First-principles data

Calculations on WNi in I41/amd with r²SCAN yield a maximum local magnetic moment of 0.52 μ_B, a magnetic polarization J of 0.41 T, a Fermi-level spin polarization magnitude of 56 % and an E(lowest non-FM order) − E(FM) of 26 meV per magnetic atom.

Calculations on Cr2MgK4F11 in P42/mmc with r2SCAN+U yield a net magnetic moment μ of 0.00 Bohr magnetons per atom.

Calculations on ReCl5 in C2/c with r2SCAN+rVV10 yield a current spin polarization P (maximized over direction) of 0.0 %, a maximum altermagnetic spin splitting of 0.00 eV, an average altermagnetic spin splitting of 0.000 eV and an altermagnetic (AM) stabilisation energy ΔE = min(E_non-AM) − min(EAM) of -10.3 meV per magnetic atom.

Measurements on CoCl2 (hexagonal, R-3m) find a formation enthalpy of -325.5 kJ/mol (298 K). With GGA-PBE, we obtain for cobalt chloride (CoCl2) in Pa-3 a heat of formation of -0.43 eV per atom.

With r²SCAN, we obtain for AlNiSi in P4/nmm a heat of formation of -0.48 eV per atom.

Calculations on Cs4MnPF3 in P4/nmm with HSE06 yield a Heyd–Scuseria–Ernzerhof (HSE06) energy gap Eg of 1.11 eV.

With r²SCAN, we obtain for TaCrLiO6 in P-421m a net magnetic moment μ of 0.00 Bohr magnetons per atom.

Calculations on ZrCsF5 in Imma with r²SCAN yield a heat of formation of -3.80 eV per atom.

As measured, NaF (Fm-3m) has a density of 2.79 g/cm³ (293 K). Calculations on rock-salt NaF in Fm-3m with LDA yield a ρ of 3.06 g/cm3.

With r2SCAN+rVV10, we obtain for VAg2Cs2S4 in Ibam (remark: the magnetic order is undecided) a maximum local magnetic moment of 0.94 μ_B, a magnetic polarization J of 0.05 T, a Fermi-level spin polarization magnitude of 100 % and an E(lowest non-FM order) − E(FM) of 2 meV per magnetic atom.

Calculations on Fe2Co2La4O11 in Pm with r²SCAN yield an atomic volume of 12.7 Å3/atom.

Calculations on MnSrSi in P4/nmm with GGA-PBE yield a μ_0M (PBE) of 0.00 T.

Calculations on P4NH3 in Cm with r2SCAN+D4 yield a net magnetic moment μ of 0.00 Bohr magnetons per atom.

With HSE06, we obtain for K2AsO2N3 in Ama2 a calculated band gap Eg of 4.27 eV.

When ThCl4 (I41/amd) is measured, the density is 4.59 g/cm³ (288 to 298 K) and the cohesive energy is 4.75 eV per atom (heats of formation). With r²SCAN, we obtain for thorium tetrachloride (ThCl4) in I41/amd a ρ of 4.48 g/cm3, an E_compound − E_competing phases of 10 meV per atom and a cohesive energy Ec of 4.74 eV per atom.

Calculations on Er4Pt7Al6 in Im-3m with GGA-PBE (remark: 4f moments left out) yield a net magnetic moment μ of 0.00 Bohr magnetons per atom.

Calculations on Sn2Hf5Se12 in R-3m with HSE06 yield a calculated Eg^dir of 1.23 eV.

Calculations on Ni2YB2 in C2/c with r²SCAN yield an atomic volume of 12.0 Å3/atom.

With HSE06, we obtain for Tl3SO4F in Fm-3m a calculated band gap Eg of 3.53 eV.

With GGA-PBE, we obtain for Mg2CaBa3Ge3 in P21/m a net magnetic moment μ of 0.00 Bohr magnetons per atom.

Calculations on CeCs2I6 in Fm-3m with the free ion's multiplets yield a theoretical free-ion effective moment per f ion at room temperature of 2.6 μ_B.

Calculations on Ca2Ba in I4/mmm with r²SCAN yield an atomic volume of 50.4 Å3/atom.

Calculations on MnMgN2 in R-3m with r²SCAN yield a calculated Eg^dir of 1.24 eV.

Calculations on RuFeSi in Pnma with GGA-PBEsol yield a ρ of 8.73 g/cm3 and an electronic density of states at the Fermi level N(EF) of 0.73 per eV per atom.

Measurements on LiGaSe2 (Pna21) find a volume of 22.98 Å³/atom (diffraction). With rev-vdW-DF2, we obtain for lithium gallium selenide (LiGaSe2) in Pmc21 an atomic volume of 23.5 Å3/atom.

Experiment gives Ni3Sn4 (C2/m) a formation enthalpy of -0.249 eV per atom. With r²SCAN, we obtain for Ni3Sn4 in C2/m a heat of formation of -0.17 eV per atom.

Calculations on Cu3TeS3Br in R3m with r²SCAN yield a net magnetic moment μ of 0.00 Bohr magnetons per atom.

Calculations on Al2AgSrSi in I4mm with GGA-PBE yield a heat of formation of -0.35 eV per atom.

Calculations on CsIrSe2 in P63/mmc with GGA-PBE yield an atomic volume of 25.9 Å3/atom.

Calculations on Ti2LiO4 in Imm2 (element: Li) with derived from the filling of voids (a learned potential's choice of filling) yield a theoretical specific capacity for lithium insertion of 154 mAh/g.

When GdAlO3 (perovskite, Pnma) is measured, the formation enthalpy is -1785 kJ/mol, or -3.7001 eV/atom (298 K). Calculations on gadolinium aluminate (GdAlO3) in R-3c with GGA-PBE yield a heat of formation of -3.23 eV per atom.

Calculations on Rb3Mn2F9 in C2 with r2SCAN+U (remark: the magnetic order is undecided) yield a net magnetic moment μ of 0.57 Bohr magnetons per atom.